First-principles data

## C15 ZrCo2
BEEF-vdW, with its ensemble's spread results
formation energy: -0.29 eV/atom
observed: formation enthalpy -107 kJ/mol (298 K, direct synthesis calorimetry)

## K2ZnSn2Se6 (P4/ncc)
DFT-HSE06 results
formation energy: -0.83 eV/atom

## Nowotny–Juza LiCdP
rev-vdW-DF2 results
formation energy: -0.48 eV/atom

## Ti2CS (P63/mmc)
DFT-r2SCAN results
formation energy: -1.43 eV/atom

## silver iodate (AgIO3) (Pca21)
BLYP results
formation energy: -0.23 eV/atom
observed: formation enthalpy -171.1 kJ/mol, or -0.3547 eV/atom (298 K)

## L21 Pd2HfGa
vdW-DF-cx results
formation energy: -0.75 eV/atom

## α-Al2O3 (R-3c)
DFT-r2SCAN results
formation energy: -3.31 eV/atom
observed: formation enthalpy -1675 kJ/mol (298.15 K)

## beryllonite (sodium beryllium phosphate)
BLYP results
formation energy: -2.54 eV/atom

## lithium perchlorate (LiClO4) (Pnma)
vdW-DF2 results
formation energy: -0.53 eV/atom
observed: formation enthalpy -380 kJ/mol (single crystal)

## CeNiC2 (Amm2)
PBE0 results
formation energy: -0.34 eV/atom

## Dy2O3 (Ia-3)
DFT-PBEsol results
formation energy: -3.67 eV/atom
observed: formation enthalpy -445.2 kcal/mol (298 K)

## Pb2VO2(SeO3)2Cl (P21)
r2SCAN+rVV10, corrected for spin-orbit coupling results
formation energy: -1.47 eV/atom